compound & space group & theory & remark & magnetization M [μB per atom] & experimental value \\
\hline
rhombohedral KNaNi$_2$F$_6$ & No. 155 & r²SCAN+rVV10 & - & 0.00 & - \\
hexagonal Ba$_3$CdAl$_2$Si$_3$ & No. 189 & r2SCAN & - & 0.06 & - \\
Fe4Pt9Au3 & P4/mmm & r2SCAN & - & 0.00 & - \\
Cs2ZnSi & Cmcm & r2SCAN & - & 0.00 & - \\
rhombohedral BaPtF$_6$ (barium hexafluoroplatinate) & No. 148 & r²SCAN+rVV10 & - & 0.00 & - \\
BiAlBr4 & P31 & r²SCAN+D4 & - & 0.00 & - \\
tetragonal Ba$_2$RhIrN$_2$ & No. 139 & r²SCAN+rVV10 & - & 0.00 & - \\
Cs2MnTe2 & Ibam & r2SCAN & - & 0.00 & - \\
tetragonal NaIrSn$_4$ & No. 140 & r2SCAN & - & 0.00 & - \\
Na2LiFeF6 & Fm-3m & HSE06 & - & 0.00 & - \\
tetragonal Na$_2$LiPb & No. 129 & r2SCAN & - & 0.00 & - \\
orthorhombic Ba$_3$Ag$_2$AuP$_3$ & No. 63 & r²SCAN+rVV10 & - & 0.00 & - \\
orthorhombic Rb$_5$Fe$_3$Cl$_{12}$ & No. 42 & r²SCAN+U+rVV10 & - & 0.00 & - \\
tetragonal AgAuIn$_2$Te$_4$ & No. 111 & r²SCAN+rVV10 & - & 0.00 & - \\
Rh₃TmB & Pm-3m & PBE & 4f moments left out & 0.00 & saturation moment per atom 1.16 μB (polycrystal, magnetization at 2 K in 120 kOe) \\
orthorhombic SrFeN & No. 63 & r2SCAN & - & 0.00 & - \\
KCd & P63/mmc & r2SCAN & - & 0.00 & - \\
orthorhombic TaNiB$_2$ & No. 62 & PBE & - & 0.00 & - \\
rhombohedral Mn$_2$O$_3$ (manganese(III) oxide) & No. 148 & r²SCAN+U & - & 0.00 & - \\
orthorhombic Cs$_2$Zn$_2$BeSe$_4$ & No. 21 & r²SCAN+rVV10 & - & 0.00 & - \\
VMo2C2 & C2/m & r2SCAN & - & 0.00 & - \\
monoclinic LiBa$_2$Fe$_2$N$_3$ & No. 15 & r2SCAN & - & 0.00 & - \\
tetragonal Li$_2$Mn$_4$CdP$_4$ & No. 115 & r2SCAN & - & 0.00 & - \\
hexagonal Zr$_5$Rh$_3$ & No. 193 & r2SCAN & - & 0.00 & - \\
trigonal K$_2$Ge$_4$O$_7$ & No. 147 & r2SCAN & - & 0.00 & - \\
tetragonal SrTiN$_2$ & No. 129 & PBE & - & 0.00 & - \\
tetragonal Ti$_4$TaTc$_4$ & No. 107 & r²SCAN+rVV10 & - & 0.00 & - \\
MoCdMg₂O₆ & R3 & r2SCAN & - & 0.00 & - \\
LuO(SH) & C2/m & r²SCAN+rVV10 & - & 0.00 & - \\
LaNiGeN & P4/nmm & r2SCAN & the magnetic order is undecided & 0.00 & - \\
SrHgSiTe4 & I222 & r2SCAN & - & 0.00 & - \\
orthorhombic RbFeF$_4$ (rubidium tetrafluoroferrate(III)) & No. 60 & r²SCAN+U & - & 0.00 & - \\